{"formula": "KAu2", "sg": "P6/mmm", "xc": "r²SCAN+rVV10", "V/N [Å³/atom]": 26.7, "measured": "KAu2 (P63/mmc): volume 22.34 Å³/atom (diffraction)"}
{"formula": "RuTm3(010) slab", "sg": "Pnma", "xc": "DFT-r2SCAN", "work function [eV]": 2.71}
{"formula": "Y12Tb4As15Te(100) slab", "sg": "Im-3m", "xc": "r²SCAN+rVV10", "surface formation energy [J/m2]": 0.89}
{"formula": "Ti3ON", "sg": "R3c", "xc": "r²SCAN+rVV10", "enthalpy of formation [eV atom⁻¹]": -2.01}
{"formula": "RhZn3Mg12Te16", "sg": "I-43m", "xc": "DFT-HSE06", "computed band gap Eg [eV]": 1.66}
{"formula": "BiZrY", "sg": "I4/mmm", "xc": "r²SCAN+rVV10", "largest atomic magnetic moment [μ_B]": 0.34, "magnetization [T]": 0.00, "magnitude of the spin polarization at the Fermi level [%]": 0.00, "energy change from FM to the most stable non-FM ordering [meV per magnetic atom]": -7}
{"formula": "Gd3Al5O12 garnet", "case": "neutral Al vacancy defect, at the Al-rich extreme", "xc": "DFT-r2SCAN", "defect formation enthalpy ΔHf [eV]": 12.05}
{"formula": "barium peroxide", "sg": "Pnma", "xc": "r²SCAN+rVV10", "theoretical density [g/cc]": 5.74, "cohesive energy of the solid [eV atom⁻¹]": 4.79, "measured": "BaO2 (tetragonal, I4/mmm): density 5.43 g/cm³"}
{"formula": "Sn4Pd8Hf7Sb4", "sg": "I-4m2", "xc": "the study of doping limits (r²SCAN+rVV10, against HSE06's band edges)", "EF − EV at the p-type doping limit [eV]": 0.51, "n-type Fermi-level pinning position below the conduction band edge [eV]": -0.05}
{"formula": "RhSbSe(201) slab", "sg": "P213", "xc": "DFT-r2SCAN", "surface formation energy [J/m2]": 1.24}
{"formula": "β-chromium phosphate", "sg": "Cmcm", "case": "ion: Cu, by: interstitial, directions: 1", "xc": "a search for hops corrected in HSE06 (with a learned potential, which alone relaxed some or all structures)", "copper interstitial migration energy along the most favorable pathway (HSE06) [eV]": 2.60}
{"formula": "In5Pt3MgTe(111) slab", "sg": "Fmm2", "xc": "DFT-PBEsol", "surface formation energy [J/m2]": 0.82}
{"formula": "Co8Ta5Ti3Li3Si8(100) slab", "sg": "Amm2", "case": "spin-restricted", "xc": "DFT-r2SCAN", "surface formation energy [J/m2]": 2.60}
{"formula": "Al2GaCuLi2Ge6N12", "sg": "Pc", "xc": "DFT-HSE06", "computed band-gap energy (incl. SOC) [eV]": 2.68}
{"formula": "ordered Hg0.5Zn0.5Cl2", "sg": "I222", "xc": "r²SCAN+rVV10", "V/N [Å³/atom]": 26.4}
{"formula": "Ga2Be4Th5Ge2Si3", "sg": "P3m1", "xc": "DFT-r2SCAN", "enthalpy of formation [eV atom⁻¹]": -0.63}
{"formula": "MgPH", "sg": "P42/mbc", "xc": "DFT-HSE06", "V/N [Å³/atom]": 17.5}
{"formula": "ZnCd2HgO4", "sg": "I-4", "xc": "DFT-r2SCAN", "enthalpy of formation [eV atom⁻¹]": -1.04}
{"formula": "L10 iron platinum", "xc": "DFT-r2SCAN", "incompressibility [GPa]": 218, "measured": "FePt (L1_0 tetragonal, P4/mmm): bulk modulus 231 GPa (300 K, high-pressure synchrotron powder XRD)"}
{"formula": "Ba23HgSb8(BO3)8", "sg": "P3m1", "case": "(10-11) surface", "xc": "DFT-r2SCAN", "surface formation energy [J/m2]": 0.65}
{"formula": "Hf6Sc8N9", "sg": "R-3m", "xc": "DFT-r2SCAN", "theoretical density [g/cc]": 8.08, "energy relative to competing phases [meV per atom]": 35, "cohesive energy of the solid [eV atom⁻¹]": 6.62, "DOS at EF [per eV per atom]": 0.28}
{"formula": "Pb7Hf3O20", "sg": "P2/c", "xc": "DFT-r2SCAN", "enthalpy of formation [eV atom⁻¹]": -1.80}
{"formula": "Cu2SiSe3(010) slab", "sg": "Cc", "xc": "HSE06, as a correction to r²SCAN+rVV10", "HSE06 ionization potential [eV]": 5.53, "E_vac − EC (HSE06) [eV]": 4.08}
{"formula": "TaAu3Mg2O6", "sg": "C2/m", "xc": "DFT-r2SCAN", "V/N [Å³/atom]": 12.9}